Computed values

crystal, space group, system, functional, remark, result, measured
GaBN₂, P3m1, biaxially strained by -1% in the (0001) plane, DFT (LDA), -, "directional harmonic mean hole mass ⟨1/m_h*⟩⁻¹ 0.728 m_e; strain energy 3.037 meV atom⁻¹; average in-plane normal stress (+ tensile, − compressive) -5.902 GPa", -
W5TiNi2, P-4m2, -, HSEsol, -, "near-Fermi-level density of states (DOS, window half-width ≈ 0.2 eV) 0.672 states/eV per atom", -
Y3InN2, P63/mmc, -, optPBE-vdW, -, average volume per atom 19.2 Å³ per atom, -
ReMo₃O₁₂, Im3̄m, -, DFT-r2SCAN, -, "near-Fermi-level density of states (DOS, window half-width ≈ 0.4 eV) 0.123 states/eV per atom", -
AlGeSb, P-3m1, -, r2SCAN+rVV10, -, "near-Fermi-level density of states (DOS, window half-width ≈ 0.2 eV) 0.061 states/eV per atom", -
AuCuZn₂, Pmmn, biaxially strained by -0.8% in the (001) plane, PET-OMat-S (machine-learned potential), -, average volume per atom 14.5 Å³ per atom, unstrained AuCuZn2 (Fm-3m): volume = 14.38 Å³/atom (diffraction)
Mn3Pt4Cu, P4/mmm, -, HSE03, not the ground state; doubtful: it relaxed to a cell whose proportions differ from the given one's by over 8%, "near-Fermi-level density of states (DOS, window half-width ≈ 0.2 eV) 0.224 states/eV per atom; degree of spin polarisation around E_F -13.47 %; maximum local spin moment 4.382 μB", -
L21 ZrCo₂Al, -, -, DFT (LDA), doubtful, formation energy -0.59 eV/atom, -
CaPbMo₂O₈, I4̄, -, DFT-PBEsol, -, static dielectric constant 16.7, -
Ba3Ca2Nb4O15, P3m1, -, DFT-HSE06, -, computed bandgap 4.10 eV, -
YbFCl, P4/nmm, under an applied pressure of 3 GPa, DFT-r2SCAN, -, directional harmonic mean hole mass ⟨1/m_h*⟩⁻¹ 1.254 m_e; median optical transition energy E_med 11.46 eV, -
Al₃NO₇, R3m, -, DFT-PBEsol, -, isotropic shear modulus μ (Hill approximation) 63.16 GPa; Hill Young's modulus E_H 162.9 GPa; elastic stiffness constant C11 225.4 GPa; elastic stiffness constant C12 106.2 GPa; elastic stiffness constant C13 67.43 GPa, -
Na₅CuO₂Te, P4/mmm, sheared by +1.2% between the [100] and [001] axes, DFT-HSE06, -, computed direct band gap 2.917 eV; directional harmonic mean hole mass ⟨1/m_h*⟩⁻¹ 0.840 m_e; strain energy 0.086 meV atom⁻¹; shear stress σ_s 0.130 GPa, -
KZnCoH₆, P312, under an applied pressure of 5 GPa, DFT-PBEsol, -, change in cell volume -10.09 %, -
Pt₃AgCu₂Al₂, Pmmm, -, DFT-r2SCAN, -, formation energy -0.57 eV/atom, -
Ti₂Ge, I4/mcm, -, DFT-HSE06, -, "near-Fermi-level density of states (DOS, window half-width ≈ 0.2 eV) 0.373 states/eV per atom; isotropic shear modulus μ (Hill approximation) 95.82 GPa; Hill Young's modulus E_H 236.1 GPa; elastic stiffness constant C11 262.4 GPa; elastic stiffness constant C12 94.08 GPa; elastic stiffness constant C13 76.91 GPa", -
V₄MnIr₅, P4/mmm, -, TPSS, doubtful, formation energy -0.42 eV/atom, -
SbPS2Se2, P1, -, DFT-PBEsol, -, bulk modulus 17 GPa, -
Cd₃Hg₂S₃Te₂, I4̄m2, -, DFT-HSE06, -, unit-cell edge length a 4.375 Å; c-axis lattice parameter 30.64 Å; calculated density 6.172 g/cc; mean nearest-neighbor separation 2.633 Å, -
Bi2Ir2O7, Fd-3m, -, LAK, -, "near-Fermi-level density of states (DOS, window half-width ≈ 0.4 eV) 0.351 states/eV per atom", -
ordered ZrSe₀.₇₅Te₁.₂₅, -, two-dimensional crystal, DFT-r2SCAN, -, unit-cell edge length a 3.946 Å; lattice parameter b 13.66 Å; mean nearest-neighbor separation 2.783 Å; thickness excluding van der Waals radii 3.677 Å, -
Mn₂In₃, P4/m, -, DFT-PBEsol, not the ground state; without LO-TO splitting, highest phonon wavenumber at q = 0 (without LO–TO splitting) 197 1/cm, -
MoSn₃S₂Se₆, P3m1, -, DFT-HSE06, "doubtful: the average over energy may be far from the value at the Fermi level itself, and can even change the other way", "near-Fermi-level density of states (DOS, window half-width ≈ 0.4 eV) 0.138 states/eV per atom", -
Cu₂CdCl₄, I4̄2m, -, MACE-MPA-0 (machine-learned potential), -, average volume per atom 24.9 Å³ per atom, -